Ti7AgAl24 (P4/mmm) was studied in r2SCAN, harmonic, where its lowest optical phonon at Γ (negative if imaginary) by r2SCAN equals 67 cm⁻¹, its highest phonon at Γ without the LO shift by r2SCAN equals 378 cm⁻¹, its lowest phonon among the waves that double the cell (negative if imaginary) by r2SCAN equals 60 cm⁻¹, its most imaginary phonon (negative, or 0 if there is none) by r2SCAN equals 0 cm⁻¹, its top of the phonon spectrum by r2SCAN equals 383 cm⁻¹ and its mean phonon frequency by r2SCAN equals 255 cm⁻¹.

Within r2SCAN, harmonic, hcp Fe (P63/mmc) is found to have a lowest optical phonon at Γ (negative if imaginary) by r2SCAN of -121 cm⁻¹, a highest phonon at Γ without the LO shift by r2SCAN of 322 cm⁻¹, a lowest phonon among the waves that double the cell (negative if imaginary) by r2SCAN of -91 cm⁻¹, a most imaginary phonon (negative, or 0 if there is none) by r2SCAN of -121 cm⁻¹ and a top of the phonon spectrum by r2SCAN of 322 cm⁻¹.

Within r2SCAN, harmonic, Ca2Ge7O16 (P-4b2) is found to have a lowest optical phonon at Γ (negative if imaginary) by r2SCAN of 43 cm⁻¹, a highest phonon at Γ without the LO shift by r2SCAN of 871 cm⁻¹, a lowest phonon among the waves that double the cell (negative if imaginary) by r2SCAN of 34 cm⁻¹, a most imaginary phonon (negative, or 0 if there is none) by r2SCAN of 0 cm⁻¹, a top of the phonon spectrum by r2SCAN of 884 cm⁻¹ and a mean phonon frequency by r2SCAN of 418 cm⁻¹.

Within r2SCAN, harmonic, inverse perovskite OPbYb3 is found to have a lowest optical phonon at Γ (negative if imaginary) by r2SCAN of 77 cm⁻¹, a highest phonon at Γ without the LO shift by r2SCAN of 285 cm⁻¹, a lowest phonon among the waves that double the cell (negative if imaginary) by r2SCAN of 36 cm⁻¹, a most imaginary phonon (negative, or 0 if there is none) by r2SCAN of 0 cm⁻¹, a top of the phonon spectrum by r2SCAN of 353 cm⁻¹ and a mean phonon frequency by r2SCAN of 130 cm⁻¹.

Cs8In2O7 (P2_1/c) was studied in r2SCAN, harmonic, where its lowest optical phonon at Γ (negative if imaginary) by r2SCAN equals 19 cm⁻¹, its highest phonon at Γ without the LO shift by r2SCAN equals 582 cm⁻¹, its lowest phonon among the waves that double the cell (negative if imaginary) by r2SCAN equals 11 cm⁻¹, its most imaginary phonon (negative, or 0 if there is none) by r2SCAN equals 0 cm⁻¹, its top of the phonon spectrum by r2SCAN equals 583 cm⁻¹ and its mean phonon frequency by r2SCAN equals 165 cm⁻¹.

Measurements on Mg2TiO4 (alloy, Fd-3m) find a highest zone-centre phonon of 728 cm⁻¹ (Raman spectroscopy). Within r2SCAN, harmonic, inverse spinel magnesium orthotitanate (Imma) is found to have a lowest optical phonon at Γ (negative if imaginary) by r2SCAN of -37 cm⁻¹, a highest phonon at Γ without the LO shift by r2SCAN of 702 cm⁻¹, a lowest phonon among the waves that double the cell (negative if imaginary) by r2SCAN of -28 cm⁻¹, a most imaginary phonon (negative, or 0 if there is none) by r2SCAN of -37 cm⁻¹ and a top of the phonon spectrum by r2SCAN of 802 cm⁻¹.

Within r2SCAN+rVV10, harmonic, InSbSe (Pnma) is found to have a lowest optical phonon at Γ (negative if imaginary) by r2SCAN of 28 cm⁻¹, a highest phonon at Γ without the LO shift by r2SCAN of 220 cm⁻¹, a lowest phonon among the waves that double the cell (negative if imaginary) by r2SCAN of 17 cm⁻¹, a most imaginary phonon (negative, or 0 if there is none) by r2SCAN of 0 cm⁻¹, a top of the phonon spectrum by r2SCAN of 220 cm⁻¹ and a mean phonon frequency by r2SCAN of 121 cm⁻¹.

Within r2SCAN+rVV10, harmonic, Cd2InNaTe4 (I-42m) is found to have a lowest optical phonon at Γ (negative if imaginary) by r2SCAN of 30 cm⁻¹, a highest phonon at Γ without the LO shift by r2SCAN of 189 cm⁻¹, a lowest phonon among the waves that double the cell (negative if imaginary) by r2SCAN of 23 cm⁻¹, a most imaginary phonon (negative, or 0 if there is none) by r2SCAN of 0 cm⁻¹, a top of the phonon spectrum by r2SCAN of 198 cm⁻¹ and a mean phonon frequency by r2SCAN of 107 cm⁻¹.